Computed values

MACE-MPA-0 (machine-learned potential) predicts that Ba2MnSeO6 (P4/mmm, No. 123) (remark: not the ground state; without LO-TO splitting) has a top zone-centre optical mode of 496 1/cm.
DFT (r2SCAN) predicts that RhAuCu4 (Pmmm) (+1.5% biaxial strain in the (001) plane) has a unit-cell parameter a of 2.804 Å, a b lattice parameter of 3.441 Å, a cell parameter along the c axis of 8.160 Å, a theoretical density of 11.68 g/cm³, a mean nearest-neighbour distance of 2.579 Å and a shortest Au–neighbor distance in the first coordination shell of 2.670 Å.
DFT-PBEsol predicts that CrNiSi (Pnma, No. 62) (+−+− spin arrangement) has a total magnetic moment per atom of 0.0 μB per atom.
DFT (r2SCAN) gives Fe3N2 (I4/mmm) (spins alternating (110) planes) a D(E) averaged from about 0.4 eV below to about 0.4 eV above E_F of 0.528 states/eV per atom, a highest spin moment of any atom of 3.099 μ_B and a relative energy vs. the run started from ferromagnetic order of 36.37 meV per Fe atom.
hybrid DFT (HSE06) predicts that Lu2C (P-3m1, No. 164) (using the Sc2C cell parameters) has a D(E) averaged from about 0.2 eV below to about 0.2 eV above E_F of 0.383 states/eV per atom and a Fermi velocity averaged over the Fermi surface of 3.192 10⁵ m/s.
optB88-vdW gives RuCu3Al6 (P3m1) a calculated electronic band gap of 0.0 eV.
r2SCAN+rVV10 gives C8H18N2Te4 (C2/m) a hole conductivity effective mass (directional harmonic mean) of 1.224 mₑ.
hybrid DFT (HSE06) gives VMo3Se5Te3 (P3m1, No. 156) a calculated electronic band gap of 0.0 eV.
DFT-PBEsol gives InMgSb (R3m, No. 160) (-1.2% equibiaxial strain in (0001)) a D(E) averaged from about 0.2 eV below to about 0.2 eV above E_F of 0.337 states/eV per atom, an E_strain of 1.193 meV atom⁻¹ and a direction-averaged in-plane stress σ_ip (positive for tension) of -0.634 GPa.
DFT-PBEsol gives Zr3VCN3 (P4/mmm, No. 123) (remark: not the ground state) a total magnetic moment per atom of 0.1 μB per atom.
MACE-MPA-0 (machine-learned potential) predicts that beta-manganese dioxide (+1.5% (001) biaxial strain, out-of-plane dimension fixed) has an E_strain of 4.025 meV atom⁻¹ and a direction-averaged in-plane stress σ_ip (positive for tension) of 4.173 GPa.
DFT (LDA) gives Cr3Au (Cmmm) (remark: not the ground state; doubtful) a D(E) averaged from about 0.2 eV below to about 0.2 eV above E_F of 0.986 states/eV per atom and a Fermi velocity averaged over the Fermi surface of 3.258 10⁵ m/s.
PBEsol+D3(BJ) gives monoclinic Cu2SiS3 a calculated minimum direct band gap of 1.248 eV. In experiments on it, the band gap is 2.56 eV (powder).
HSEsol gives Zr2PtSiGe (I4/m, No. 87) (using the Ti2PtSiGe cell parameters) a calculated electronic band gap of 0.0 eV.
mBJ predicts that Cd2SSe (P3m1, No. 156) has a calculated minimum direct band gap of 2.085 eV.
r2SCAN+rVV10 predicts that α-tin monoselenide (+0.75% uniaxial deformation along [001]) has a maximum first-shell bond length around selenium of 2.772 Å and an average lateral strain of -0.246 %.